Calculated properties

With HSE06, we obtain for TiZrPbSrO6 in Pmm2, No. 25 a theoretical Eg (direct) of 4.378 eV. With r²SCAN+rVV10, we obtain for Mg2Bi2Te5 in P-3m1 (remark: doubtful: the gap is so narrow that the bands may be crossed or inverted) a theoretical Eg (direct) of 0.062 eV. With PBE+D3(BJ), we obtain for TaBiBr8 in P2/m, No. 10 a theoretical Eg (direct) of 0.637 eV. With PBEsol, we obtain for InKNa2F6 in Fm-3m, No. 225 a theoretical Eg (direct) of 4.683 eV. Calculations on Zn2SiGeAs4 in Pc, No. 7 with B3LYP yield a theoretical Eg (direct) of 1.858 eV. Calculations on Ti2Cd2P3Cl3 in C2/m, No. 12 (under 4.5 GPa pressure) with LDA (remark: doubtful: the gap is so narrow that the bands may be crossed or inverted) yield a theoretical Eg (direct) of 0.475 eV. With HSE06, we obtain for TiSnPb2O6 in Pmm2, No. 25 a theoretical Eg (direct) of 3.423 eV. With r²SCANh, we obtain for HgZn2SeTe2 in P3m1 a theoretical Eg (direct) of 0.995 eV. With HSE06, we obtain for ZnMg3S4 in R-3m, No. 166 (under 6 GPa pressure) a theoretical Eg (direct) of 3.394 eV. With HSE06, we obtain for YSc2AlN4 in P2/m (-4.5% uniaxial strain along [010]) a theoretical Eg (direct) of 1.134 eV. Calculations on AlGa2PAs2 in Pm, No. 6 (+1% equibiaxial strain in (001)) with r2SCAN yield a theoretical Eg (direct) of 1.599 eV. With PBE0, we obtain for TiTlCsF6 in P3m1, No. 156 a theoretical Eg (direct) of 6.165 eV. With GLLB-SC, we obtain for alpha-SnSe in Pnma (+2.4% biaxial strain in the (100) plane, other dimensions held) a theoretical Eg (direct) of 1.534 eV. In the lab, unstrained SnSe (Pnma) shows a smallest direct gap of 1.3 eV (bulk). With HSE03, we obtain for ZrOSe in F-43m, No. 216 a theoretical Eg (direct) of 2.157 eV. With PBEsol, we obtain for NbBi2LiO6 in Pm, No. 6 (+3% equibiaxial strain in (010)) a theoretical Eg (direct) of 2.679 eV. With PBE+D3(BJ), we obtain for Ga8PAs7 in Cm, No. 8 (+5.4% shear deformation between [001] and [010]) (remark: doubtful: the gap is so narrow that the bands may be crossed or inverted) a theoretical Eg (direct) of 0.153 eV. With HSE06, we obtain for lanthanum copper oxyselenide in P4/nmm, No. 129 a theoretical Eg (direct) of 2.769 eV. In the lab, LaCuOSe (P4/nmm) shows a band gap of 2.8 eV (direct). With PBEsol, we obtain for KBr in Pm-3m a theoretical Eg (direct) of 4.240 eV. Experimentally, KBr (rock-salt, Fm-3m) has a band gap of 7.5 eV (approximate). Calculations on BiSb3Si4O14 in R-3m with HSE06@PBE yield a theoretical Eg (direct) of 3.511 eV. Calculations on Cs4As3Cl3 in Cm, No. 8 (+1% equibiaxial strain in (001)) with HSE06@PBE yield a theoretical Eg (direct) of 1.030 eV. With HSE06@PBE, we obtain for ZnCd2MgTe4 in Cm, No. 8 (+0.5% axial strain in the [001] direction) a theoretical Eg (direct) of 1.722 eV. Calculations on MoSnS4 in P-6m2, No. 187 ([0001] axis strained by +4.5%, remaining dimensions unchanged) with HSE06@PBE yield a theoretical Eg (direct) of 1.530 eV. Calculations on SnSiO4 in C2 (at 3 GPa) with r2SCAN yield a theoretical Eg (direct) of 3.629 eV. Calculations on Cd2HgSeTe2 in I-4m2 with HSE03 yield a theoretical Eg (direct) of 0.633 eV. Calculations on calcium titanium oxide in P4mm, No. 99 with PBEsol (remark: doubtful: it relaxed to a cell whose proportions differ from the given one's by over 8%) yield a theoretical Eg (direct) of 2.834 eV. In experiments on CaTiO3 (orthorhombic perovskite, Pnma), the smallest direct gap is 3.5 eV (Gamma-Gamma, approximate). Calculations on wurtzite zinc telluride in P6_3mc, No. 186 with HSE06 yield a theoretical Eg (direct) of 2.287 eV. Experiment gives ZnTe (P63mc) a band gap of 2.3 eV (nanostructure, micro-photoluminescence of single nanowires at room temperature). With GW (G0W0 from PBE), we obtain for HfO2 in P42/nmc a theoretical Eg (direct) of 6.160 eV. As measured, HfO2 (phase not stated) has a smallest direct gap of 5.9 eV. With HSEsol, we obtain for low quartz (silicon dioxide) a theoretical Eg (direct) of 7.754 eV. When SiO2 (P42/mnm) is measured, the optical gap is 8.75 eV (single crystal, 290 K, optical absorption threshold). With r²SCAN+D3(BJ), we obtain for NaKH2S2 in Pm, No. 6 a theoretical Eg (direct) of 3.464 eV. With GFN1-xTB (tight binding), we obtain for ZrSi2N4 in Pm, No. 6 a theoretical Eg (direct) of 1.367 eV. Calculations on La2ScAlO6 in P-6m2 with B3LYP yield a theoretical Eg (direct) of 5.310 eV. Calculations on ZrTiGe2O8 in I-4m2, No. 119 with PBE yield a theoretical Eg (direct) of 3.063 eV.